We ran LDA on a (100) slab of cristobalite silicon dioxide in P41212, #92 (5.0 Å film) and found that its computed minimum vertical band gap is 6.152 eV. When bulk SiO2 (P42/mnm) is measured, the optical gap is 8.75 eV (single crystal, 290 K, optical absorption threshold).
When a (11-20) slab of BaCaGa4P4 in P-3m1, #164 (3.9 Å film) is calculated with PBE, the computed minimum vertical band gap is 0.811 eV.
We ran r2SCAN on a (11-20) slab of Al3PAs2 in P3m1, #156 (10.0 Å film) and found that its computed minimum vertical band gap is 1.411 eV.
When the (11-20) surface of GaAl2PAs2 in P3m1 (5.9 Å film) is calculated with SCAN, the computed minimum vertical band gap is 0.644 eV.
When a (11-20) slab of GaAlNAs in P3m1, #156 (7.0 Å film) is calculated with PBE, the computed minimum vertical band gap is 0.948 eV.
We ran PBE on GaBNP in R3m, #160 and found that its computed minimum vertical band gap is 0.676 eV.
We ran LDA on magnesium metatitanate (MgTiO3) in C2/m, #12 and found that its computed minimum vertical band gap is 2.793 eV. In the lab, MgTiO3 (geikielite, R-3) shows a band gap of 3.7 eV.
When a (001) slab of hafnium titanate (HfTiO4) in P21, #4 (10.2 Å film) is calculated with PBEsol, the computed minimum vertical band gap is 2.493 eV.
We ran LDA on a (11-20) slab of MgY2C2 in P-6m2, #187 (7.5 Å film) (remark: doubtful: the gap is so narrow that the bands may be crossed or inverted) and found that its computed minimum vertical band gap is 0.138 eV.
When a (11-20)-oriented film of CdZn3S4 (about 8 Å thick (on the ordered crystal's own axes), with O for the outermost S) is calculated with HSE06@PBE, the computed minimum vertical band gap is 3.071 eV.
We ran PBE0@PBE on a sheet of 1T-HfS2 in P-3m1 (1 layer) and found that its computed minimum vertical band gap is 3.823 eV.
When a 2D form of BiSbTe3 in R3m, #160 (2 layers) is calculated with PBEsol+D3(BJ), the computed minimum vertical band gap is 0.523 eV.
When a (010) slab of Cd2ZnS2Se in Imm2, #44 (18.2 Å film) is calculated with PBEsol, the computed minimum vertical band gap is 1.281 eV.
We ran HSE06 on the (010) surface of orthorhombic CsPbBr3 in Pnma (9.1 Å film) and found that its computed minimum vertical band gap is 4.098 eV.
When SnGeS2Se2 in Pm, #6 is calculated with PBE0@PBE, the computed minimum vertical band gap is 1.663 eV.
When a (11-20) slab of magnesium metasilicate (MgSiO3) in R3c, #161 (9.7 Å film) is calculated with HSE06@PBE, the computed minimum vertical band gap is 5.472 eV. Measurements on bulk MgSiO3 (enstatite, Pbca) find a band gap of 8.8 eV (300 K, normal-incidence specular reflectance).
When the (010) surface of In2AlPAs2 in Cm (4.1 Å film) is calculated with PBE+D3(BJ), the computed minimum vertical band gap is 1.830 eV.
When a 2D form of orthorhombic germanium monosulfide (2 layers) is calculated with HSE06, the computed minimum vertical band gap is 2.168 eV. Experiment gives bulk GeS (Pnma) a smallest direct gap of 1.59 eV (single crystal, 295 K, photoreflectance).
We ran HSE06@PBE on a (001) slab of pyrite-type CdS2 (6.3 Å film) and found that its computed minimum vertical band gap is 2.566 eV.
When a (100) slab of Zn2NCl in Pna21, #33 (9.1 Å film) is calculated with HSE06, the computed minimum vertical band gap is 3.147 eV. As measured, bulk Zn2NCl (Pna21) has a band gap of 3.21 eV.
When a (110) slab of cubic cadmium telluride (6.9 Å film) is calculated with HSE06@PBE, the computed minimum vertical band gap is 2.216 eV. Measurements on bulk CdTe (F-43m) find a band gap of 1.45 eV (bulk).
We ran HSE06@PBE on a (001) slab of LiAgF4 in P21/c, #14 (4.0 Å film) and found that its computed minimum vertical band gap is 3.753 eV.
We ran HSE03 on W3MoS6Se2 in Cm, #8 and found that its computed minimum vertical band gap is 1.867 eV.
When a (010) slab of cerussite (lead carbonate) in Pnma, #62 (7.9 Å film) is calculated with HSE06@PBE, the computed minimum vertical band gap is 5.262 eV. In the lab, bulk PbCO3 (Pnma) shows a band gap of 4.4 eV.